Formula  Space group  Case  Theory  Remark  Result  experiment
Chevrel phase LiMo6Se8  R-3  -  DFT (r2SCAN)  the magnetic order is undecided  net spin moment 0.0 Bohr magnetons per atom  -
Hg4Cd6S9  C2  -  DFT (r2SCAN)  -  mass per unit volume 5.96 g/cm³; energy relative to competing phases 23 meV per atom; cohesive energy 2.40 eV atom⁻¹  -
Lu2Hf2O7 pyrochlore  -  -  hybrid DFT (HSE06)  -  theoretical energy gap 4.3 eV  -
lutetium titanium oxide Lu2TiO5  P2_1/m  -  DFT (PBE)  -  atomic volume 13 A^3/atom  -
YAcO2Cl2  Pmma  -  DFT (r2SCAN)  -  theoretical energy gap 5.3 eV  -
chromium protactinium technetium oxide CrPaTcO6  P312  transition: Néel  r²SCAN linear response, Monte Carlo  -  linear-response Néel temperature TN 126 K  -
KTcO2F  I4_1/amd  -  a study of an altermagnet's splitting in HSE06 (with r²SCAN+rVV10's k-mesh correction)  -  mean AM spin splitting at the HSE06 level 0.061 eV  -
Au2MoO4  I41/amd  -  DFT (PBE)  -  mass per unit volume 6.20 g/cm³; energy relative to competing phases 84 meV per atom; cohesive energy 4.60 eV atom⁻¹  -
scandium tungsten carbide ScWC2  I4_1/amd  -  DFT (r2SCAN)  -  net spin moment 0.0 Bohr magnetons per atom  -
Sc5Ta5Os6Pt2  P4mm  -  DFT (r2SCAN)  -  mass per unit volume 14.75 g/cm³; energy relative to competing phases 16 meV per atom; cohesive energy 7.37 eV atom⁻¹; D(EF) 0.29 per eV per atom  -
LaNi2In  Pmma  -  DFT (r2SCAN)  -  net spin moment 0.0 Bohr magnetons per atom  -
lutetium tantalum niobium oxide Lu2TaNbO8  P2  -  hybrid DFT (HSE06)  -  theoretical min. direct gap 5.30 eV  -
tetragonal CsAuCl3 perovskite  I4/mmm  -  HSEsol  -  atomic volume 30 A^3/atom  volume 30.49 Å³/atom (diffraction)
cubic perovskite KNiF3  -  element: Ni  r²SCAN+U+V (U and V by linear response)  -  highest r2SCAN+U+V on-site magnetic moment 1.77 Bohr magnetons  -
iron ruthenium oxide FeRuO4  P2_1/c  -  DFT (r2SCAN)  -  maximum local moment m_max 3.61 Bohr magnetons; saturation magnetisation μ_0M_s 0.00 T; min(E_non-FM) − EFM -36 meV per magnetic atom  -
manganese titanium bromide MnTiBr5  C2/m  -  r²SCAN+U+rVV10  -  mass per unit volume 4.27 g/cm³; energy relative to competing phases 8 meV per atom  -
Ba2Mo2O7Br2  C2/m  -  hybrid DFT (HSE06)  -  theoretical energy gap 0.5 eV  -
H3B7O9  R3  -  DFT (PBE)  -  enthalpy of formation -1.8 eV atom⁻¹  -
K3NiGeO5  Pc  -  a learned potential, on a structure that the potential relaxed and DFT didn't  -  volume of the MLFF-optimized structure without DFT optimization 17.90 A^3/atom; MLFF formation energy E_form of the MLFF-optimised structure without DFT re-optimisation -1.729 eV atom⁻¹; machine-learned force field energy above the hull of competing phases (MLFF-optimised geometry, not optimised by DFT) 34 meV per atom  -
titanium iron cobalt germanide Ti2FeCo6Ge3  Immm  -  DFT (r2SCAN)  -  enthalpy of formation -0.4 eV atom⁻¹  -
calcium copper aluminum phosphide CaCuAlP2  P3m1  -  r²SCAN+rVV10  -  atomic volume 18 A^3/atom  -
BiB2O3F3  P1  -  DFT (r2SCAN)  -  enthalpy of formation -2.5 eV atom⁻¹  -
MnAl2O4 spinel  -  transition: Néel  PBE force theorem  -  Curie–Weiss temperature from the magnetic force theorem -329 K; force-theorem magnon bandwidth 17 meV; magnon velocity from the magnetic force theorem 4.7 km/s  Curie-Weiss temperature -156 K (cubic)
AgBSe2  I-42d  -  DFT (r2SCAN)  -  atomic volume 19 A^3/atom  -